Computed values

- bismoclite (bismuthyl chloride): DFT-PBE calculated band gap 2.6 eV [measured: band gap = 3.23 eV (powder, diffuse reflectance)]
- Cs2LiMnO4 in Cmc21: r²SCAN+U calculated band gap 2.3 eV
- Ni2In-type strontium dihydride: r²SCANh calculated band gap 2.4 eV
- K3SeS2 in Immm, start: HSE06: GW (G₀W₀@HSE06) calculated band gap 4.1 eV
- TlFe2Se2 in C2/m: DFT-HSE06 calculated band gap 1.2 eV
- RbSn2IF4 in Amm2: DFT-HSE06 calculated band gap 3.6 eV
- CoMnSe2 in R3m: HSE06+D3 calculated band gap 2.5 eV
- Sr2Au6Cd11 in R-3m: DFT-r2SCAN calculated band gap 0.0 eV
- AgAsSe2 in R-3m: DFT-HSE06 calculated band gap 0.4 eV [measured: AgAsSe2 (rocksalt (B1), Fm-3m): band gap = 0.9 eV]
- HfZrO2S2 in R-3m: DFT-HSE06 calculated band gap 1.8 eV
- Mn4CdZn2Al in I4/mmm: DFT-r2SCAN calculated band gap 0.0 eV
- AcSn2IBr6 in P21/m: DFT-HSE06 calculated band gap 3.1 eV
- CaZrSe2 in P63/mmc: DFT-HSE06 calculated band gap 0.4 eV
- Li3BiF6 in Pmn21: DFT-HSE06 calculated band gap 6.5 eV
- Fe3Co in P4/mmm: DFT-PBE calculated band gap 0.0 eV
- Sr2MnSiF2 in P63/mmc: DFT-r2SCAN calculated band gap 0.2 eV